Simulation summary

formula  symmetry  system  theory  remark  calculated band gap [eV]  experiment
c-BAs  -  -1% [001] uniaxial strain  GW (G₀W₀@PBEsol)  -  1.62  unstrained BAs (cubic (zinc blende), F-43m): band gap = 1.82 eV (single crystal, 300 K, UV-visible absorption)
HfV2WO10  P4  -  r2SCAN0  -  3.58  -
Au2 H2 S1 Se1  Cm, No. 8  -  rVV10  -  1.52  -
Ta-Hf compound Ta2Hf5  I4/mmm, No. 139  -  rMS-RPBEl  -  0.00  -
Ti-Mo-Al compound Ti2MoAl5  Pmmm, No. 47  -  hybrid DFT (HSE06)  -  0.00  -
Mg2STe  P3m1  -3% uniaxial strain along [0001], other dimensions held  DFT-LDA  -  1.56  -
Ga2AsSb  P-4m2  +1.5% biaxial strain in the (001) plane  hybrid DFT (HSE06)  -  0.69  unstrained GaAs0.5Sb0.5 (alloy, F-43m): band gap = 0.81 eV
Ca1 Li2 O1 S1  P4/mmm, No. 123  -  r2SCAN+D4  -  3.31  -
Ca-Au-Ga compound Ca2Au3Ga  Cm, No. 8  -  DFT (PBEsol)  -  0.00  -
KO2F2  C2/m  -  hybrid DFT (HSE06)  -  0.00  -
Ir-Al compound IrAl5  Pmmm, No. 47  +2.4% (010) biaxial strain  hybrid DFT (HSE06)  -  0.00  -
As1 Bi3 P2  Cm, No. 8  -  rVV10  doubtful: the gap is so narrow that the bands may be crossed or inverted  0.06  -
C4 Ge1 Si3 Ta2  I-4m2, No. 119  (110)-plane biaxial strain: -4.5%, cell clamped out of plane  DFT (PBEsol)  -  0.00  -
Li7TaO6  R3  -  hybrid DFT (HSE06)  -  5.65  -
NaTl3Br4 (sodium thallium bromide)  Cmmm, No. 65  -  DFT (PBEsol)  -  1.76  -
LaCuAs (lanthanum copper arsenide)  P63/mmc, No. 194  -  DFT (PBEsol)  -  0.00  -